According to DFT (PBEsol), a Co atom occupying a Cr lattice site (4-fold site) in Cr2Ca2O5 (space group Cm) (1 in 8) (remark: not the ground state; doubtful: it relaxed to a cell whose proportions differ from the given one's by over 8%) has a substitution energy of 1.38 eV.

At the HSE06 hybrid DFT level, GeSiC(100) (space group I-4m2) (5.0 Å film) (remark: doubtful) shows a density of states within about 0.2 eV of the Fermi level of 0.194 states/eV per atom.

At the r2SCAN meta-GGA level, DyCuAs2 (space group P4/nmm) shows a spin polarisation near the Fermi level of -56.93 % and a largest spin moment on one atom of 4.750 μB. Measurements on it find an ordered moment of 10 μB (ZrCuSi2 type, for Dy, 2.5 K, neutron powder diffraction).

According to HSE06 hybrid DFT, Pt5Co3Fe2(110) (space group P4/mmm) (7.6 Å film) (remark: doubtful: it includes the strain energy of another functional's geometry) has a surface energy of 1.95 J/m2.

At the r2SCAN+SOC level, AgAl8 (space group I4/mmm) shows a volume of 16.1 Å³/atom.

At the HISS level, Ba2NiCu (space group R3m) shows a theoretical band gap of 0.00 eV.

According to rVV10, AgNaCl6 (space group P-1) has a theoretical widest gap near the Fermi level of 1.501 eV and a theoretical gap between filled and empty levels of 0.671 eV.

At the rVV10 level, a two-dimensional (2D) nanosheet of ordered TaWS3.5Se0.5 (space group Cm) (2 layers) shows a cleavage energy of 0.49 J/m2.

According to DFT-LDA, Ga3As2Sb(110) (space group Cmc21) (12.1 Å film) has an ionization potential of 5.05 eV.

According to HISS, KTl (space group Cmce) has a theoretical widest gap near the Fermi level of 0.435 eV and a theoretical gap between filled and empty levels of 0.435 eV.

At the DFT (PBEsol) level, Pd substituting for Cu in Cu3AsS4 (space group P-43m) (16.7% Pd) shows a density of states within about 0.4 eV of the Fermi level of 0.453 states/eV per atom.

At the vdW-DF-cx level, MoV6(11-20) (space group R-3) (11.1 Å film) shows a work function of 4.24 eV.